| crystal | symmetry | case | theory | remark | calculated E_g^dir [eV] | measured |
|---|---|---|---|---|---|---|
| cubic strontium lead tin oxide (Sr2PbSnO6) | Fm-3m | - | HSE06 | - | 1.309 | - |
| Sn2Mo2N5F5 | Pm | +2.25% shear strain between [001] and [010] | PBEsol | doubtful: the cells may differ in a second way, such as a distortion that only some of them made, so their differences needn't come from the stated change | 0.934 | - |
| rhombohedral scandium aluminum oxide (ScAl3O6) | R3 | (0001)-plane biaxial strain: -1.5% | PBE0 | - | 8.275 | - |
| trigonal CdSSeZn | P3m1 | uniaxially strained by +3.6% along [0001] | WC | - | 0.347 | Cd0.5Zn0.5S0.5Se0.5 (wurtzite, P63mc): band gap = 2.43 eV (film, 300 K, optical transmission) |
| titanium sulfide (TiS2) | - | 2D slab, in the TiSe2 lattice | PBE | - | 0.482 | - |
| monoclinic magnesium zinc oxide (MgZn3O4) | Cm | external pressure of 5 GPa | PBEsol | - | 1.303 | Mg0.25Zn0.75O (alloy, wurtzite, P63mc): band gap = 3.8 eV (film, 300 K, optical absorption) |
| trigonal gallium aluminum nitride (GaAlN2) | P3m1 | (0001)-plane biaxial strain: +3% | revPBE+D3(BJ) | - | 2.485 | - |
| antifluorite Li2Te | Fm-3m | - | GW (G0W0 from PBE) | - | 4.549 | - |
| tetragonal cadmium mercury iodide (CdHgI4) | P-4m2 | (001)-plane biaxial strain: -0.75% | HSE06@PBE | - | 2.388 | - |
| monoclinic lanthanum tin tantalum oxide (LaSn2TaO6) | C2/m | - | PBE | - | 1.996 | - |
| Ge9Si | R3m | - | PBEsol | doubtful: the gap is so narrow that the bands may be crossed or inverted | 0.134 | - |
| 3R-MoS2 | - | +1.5% biaxial strain in (0001), no Poisson relaxation | PBE0@PBE | - | 2.730 | - |
| rhombohedral Ag2BrCl4Li3 | R3m | - | PBEsol | - | 1.960 | - |
| rhombohedral In2SSe | R3m | - | r2SCANh | - | 1.376 | - |
| monoclinic hafnium titanium oxide (HfTiO4) | P21/c | - | LDA | - | 2.139 | - |
| orthorhombic barium strontium zirconium oxide (BaSrZr2O6) | Pmm2 | (001)-plane biaxial strain: +0.75% | PBEsol | - | 3.393 | - |
| rhombohedral GeHfO6Zn2 | R3 | - | PBEsol | - | 3.030 | - |
| trigonal copper indium scandium oxide (Cu2InScO4) | P-3m1 | - | r2SCANh | - | 2.395 | - |
| SrCaO2 | P-6m2 | +2% uniaxial strain along [1-100], other dimensions held | PBE | - | 3.278 | - |
| orthorhombic Al3As2P | Imm2 | [010] axis strained by +2%, remaining dimensions unchanged | PBE0@PBE | - | 2.927 | - |
| rutile HfO2 | P42/mnm | at 12 GPa | GW (G0W0 from PBE) | - | 5.646 | HfO2 (phase not stated) at ambient pressure: smallest direct gap = 5.9 eV |
| trigonal AlAsIn2P2 | P3m1 | (0001)-plane biaxial strain: -3% | PW91 | - | 0.835 | - |
| Sn2ZnO3 | C2/m | +2% biaxial strain in the (001) plane | rSCAN | - | 1.993 | - |
| monoclinic GeO7SiY2 | Cm | - | r2SCAN | - | 5.108 | - |
| rock-salt BaSe | - | (001)-plane biaxial strain: +1.5% | HSE06@PBE | - | 2.990 | unstrained BaSe (NaCl type, Fm-3m): smallest direct gap = 3.66 eV (single crystal, 2 K, direct gap at X point) |
| monoclinic Ge2HfO8Si | Pm | (001)-plane biaxial strain: +1.6% | r2SCANh | - | 3.365 | - |
| monoclinic Ge2N4Si | Pm | uniaxially strained by +1% along [010] | PBE+D3(BJ) | - | 3.214 | - |
| anti-PbCl2-type Rb2S | - | - | RPBE | - | 1.986 | - |
| trigonal Ga4SSe3 | P3m1 | sheared by +3.6% between the [11-20] and [0001] axes | HSE06@PBE | - | 1.627 | - |
| monoclinic GeSi9 | Cm | - | HSE06@PBE | - | 1.516 | - |
| anti-Ruddlesden-Popper OP2Sr4 | I4/mmm | (001)-plane biaxial strain: +4.5% | HSE06@PBE | - | 1.870 | - |
| TiGeO4 | Cmmm | at 7.5 GPa | GW (G0W0 from PBEsol) | - | 3.068 | - |